First-principles data

Formula & Symmetry & Case & measured & Functional & Remark & Result \\
\hline
BaLa2Ag2In2 & R-3m & - & - & DFT (r2SCAN) & - & Vzz(Ba) 1.06 ×10²¹ V/m²; EFG asymmetry parameter η at the Ba site 0.00; size of the Ba NMR quadrupolar coupling CQ 6.02 MHz; highest ν_NQR(Ba) 3.01 MHz; Vzz(La) 6.48 ×10²¹ V/m²; EFG asymmetry parameter η at the La site 0.00 \\
SnGa2Pd7 & I4/mmm, No. 139 & - & - & DFT (r2SCAN) & - & mean Bader basin volume V_Bader of Pd 17.6 Å^3; mean Bader basin volume V_Bader of Ga 11.6 Å^3; mean Bader basin volume V_Bader of Sn 15.7 Å^3 \\
IrCoTa & P6_3/mmc, No. 194 & - & - & DFT (r2SCAN) & - & ωp 3.25 eV; Fermi velocity vF (rms) 3.12 ×10⁵ m/s; resistivity–mean free path product (ρλ) 17.6 ×10⁻¹⁶ Ω m²; minimum plasma frequency 2.73 eV; largest principal plasma frequency 4.10 eV; resistivity × MFP along the best axis 11.4 ×10⁻¹⁶ Ω m² \\
SnP3O9 & P312, No. 149 & - & - & DFT (r2SCAN) & - & ρ 2.78 g/cc \\
quadruple perovskite Mn4Cu3SmO12 & - & - & - & r2SCAN+U & - & per-atom electron population of the occupied O(2p) states 5.0; oxygen 2p band centre (filled states only, Fermi level at zero) -4.17 eV \\
V2PtS6 & C2/m, No. 12 & - & - & r2SCAN+rVV10 & - & Pt 5d partial density of states at the Fermi level per eV per Pt atom 0.44; V 3d partial density of states at the Fermi level per eV per V atom 0.28; S 3p partial density of states at the Fermi level per eV per S atom 0.079 \\
Cu3Mg & Pm-3m, No. 221 & - & - & DFT (r2SCAN) & - & NN Mg–Cu separation 2.63 angstrom \\
MnTi3V2P6O24 & R3, No. 146 & - & - & r2SCAN+U & - & Vzz(Mn) 2.77 ×10²¹ V/m²; EFG asymmetry parameter η at the Mn site 0.00; size of the Mn NMR quadrupolar coupling CQ 22.1 MHz; highest ν_NQR(Mn) 6.62 MHz \\
NbMgN2 & I4_1/amd, No. 141 & - & - & DFT (r2SCAN) & - & shear modulus μ 182 GPa; modulus of elasticity 439 GPa; Poisson's ratio (μ) 0.21; ρ 5.89 g/cc; incompressibility K 247 GPa; universal anisotropy index A^U 0.10 \\
Al4WTi5 & P4/mmm, No. 123 & - & - & DFT (r2SCAN) & - & magnetic moment 0.0 μ_B/atom \\
4H-SrMnO3 & P63/mmc & - & SrMnO3 (4H hexagonal perovskite, P63/mmc): band gap = 2.5 eV (film, UV-Vis transmission) & GW (G₀W₀@r2SCAN) & - & calculated Eg (direct) 3.69 eV; calculated Eg (with SOC) 3.56 eV; renormalisation factor Z at the valence-band maximum 0.70; quasiparticle renormalization factor Z at the CBM 0.71 \\
CoTl2Br4 & P2_1/m, No. 11 & - & - & r2SCAN+U+rVV10 & - & size of the spin moment per cobalt atom with spin-orbit interaction included 2.57 μ_B \\
In5MoHf6 & Cmmm, No. 65 & - & - & DFT (r2SCAN) & - & D(EF) with spin-orbit interaction 0.61 per eV per atom \\
AgRu3La6 & P2_1/m, No. 11 & Mössbauer hyperfine parameters of 99Ru & - & DFT (r2SCAN) & - & site-averaged isomer shift δIS (rel. to Ru metal) 0.33 mm/s \\
Ga2MgH2F6 & P-3m1, No. 164 & - & - & r2SCAN+rVV10 & - & conduction-band density-of-states effective mass 0.71 m_e; effective DOS Nc (T = 300 K) 1.5e+19 cm^-3; ΔE to next CB 1.77 eV; hole eff. mass 9.7 m_e; valence band DOS mass 17 m_e; effective density of states in the valence band at 300 K 1.8e+21 cm^-3 \\
IrMoP & Pnma, No. 62 & - & - & DFT (r2SCAN) & metallic, and in good metals electrons carry most of the heat & ratio of bulk to shear moduli (K/G) 2.03; compressional wave velocity 5.89 km/s; transverse speed of sound 3.21 km/s; Debye velocity 3.58 km/s; Debye temperature 444 K; minimum lattice thermal conductivity κ_min 1.2 W m⁻¹ K⁻¹ \\